Calculated properties

crystal  space group  system  method  remark  volume [Å³/atom]  measured
CuZn6  Fm-3m  -  PET-MAD-S 1.6 (machine-learned potential)  -  15  -
TiMnIrSn  F-43m, cubic  -  DFT (r2SCAN)  -  15  -
V<sub>2</sub>CrW<sub>3</sub>Pt<sub>6</sub>  C2/m, monoclinic  -  DFT (r2SCAN)  not the ground state; doubtful  15  -
Sn<sub>2</sub>PbSi  P3m1, trigonal  at 3 GPa  hybrid DFT (HSE06)  -  31  -
BaSrMnTeO<sub>6</sub>  F-43m, cubic  -  MACE-MPA-0 (machine-learned potential)  not the ground state  14  -
Tl<sub>2</sub>SnTe  I-42d, tetragonal  -  DFT (PBEsol)  -  38  -
V<sub>2</sub>GaC  P6<sub>3</sub>/mmc, hexagonal  +3.6% uniaxial strain along [11-20]  PET-OMat-S (machine-learned potential)  -  12  -
Ti<sub>6</sub>Nb<sub>2</sub>VZn<sub>3</sub>  Cmmm, orthorhombic  +2.4% biaxial strain in the (001) plane  DFT (PBEsol)  -  16  -
CaZnAl2  R-3m  -  hybrid DFT (HSE06)  -  22  -
PbGe<sub>2</sub>  C2/m, monoclinic  -  MACE-MPA-0 (machine-learned potential)  -  29  -
Ga<sub>2</sub>SbSe  C2/m, monoclinic  -  hybrid DFT (HSE06)  -  22  -
InScGe<sub>2</sub>O<sub>7</sub>  C2, monoclinic  -  DFT (PBEsol)  -  13  -
Hf2Sn  I4/mmm  -  DFT (PBEsol)  -  21  -
W<sub>2</sub>Ti<sub>2</sub>Si<sub>3</sub>Ge  Pm, monoclinic  -  DFT (r2SCAN)  -  15  -
Cs3Au2Cl2Br3  I4/mmm  -  optB88-vdW  -  37  -
Cu<sub>2</sub>CdIn<sub>2</sub>Se<sub>3</sub>S<sub>2</sub>  Cm, monoclinic  -  vdW-DF2  -  27  -
Mg<sub>5</sub>SSe<sub>4</sub>  I4/mmm, tetragonal  +1.5% biaxial strain in the (001) plane  DFT (r2SCAN)  -  20  -
chalcopyrite copper indium sulfide  I-42d, tetragonal  -  DFT-LDA  -  20  volume 21.20 Å³/atom (diffraction)
Pb2MgSn2S5  R-3m  -  DFT (r2SCAN)  -  24  -
YCo<sub>2</sub>SiAs  Fmm2, orthorhombic  -  PET-OMat-S (machine-learned potential)  -  15  -
LiCaRuGa<sub>3</sub>  R3m, rhombohedral  +0.75% biaxial strain in the (0001) plane  PET-OMAD-S (machine-learned potential)  -  17  -
Hf<sub>3</sub>ZrV<sub>2</sub>N<sub>6</sub>  P-6m2, hexagonal  -  MS-PBEl  -  11  -
Sn2SiGe3  P3m1  -  optB86b-vdW  -  27  -
AgCuHfSe<sub>3</sub>  Cmcm, orthorhombic  -  DFT (PBEsol)  -  20  -
Sr<sub>4</sub>Cu<sub>2</sub>N  I4/mmm, tetragonal  -  DFT (r2SCAN)  -  29  -
CsKScBiSe<sub>4</sub>  P2/m, monoclinic  -  DFT-LDA  -  28  -
MgHg<sub>2</sub>O<sub>3</sub>  Immm, orthorhombic  -  DFT (r2SCAN)  doubtful: it relaxed to a cell whose proportions differ from the given one's by over 8%  13  -
Au2CuIn2Sn  R3m  -  DFT (r2SCAN)  -  22  -
half-Heusler TiIrSb  -  +1.2% uniaxial strain along [110]  DFT (r2SCAN)  -  19  -
Cd<sub>4</sub>HgSSe<sub>4</sub>  R3m, rhombohedral  -0.8% biaxial strain in the (0001) plane  DFT (PBEsol)  -  27  -
TiHf<sub>2</sub>NbC<sub>4</sub>  Pmm2, orthorhombic  -  HISS  -  11  -
In<sub>4</sub>PN<sub>2</sub>Sb  P-4m2, tetragonal  -  r2SCAN-L  -  22  -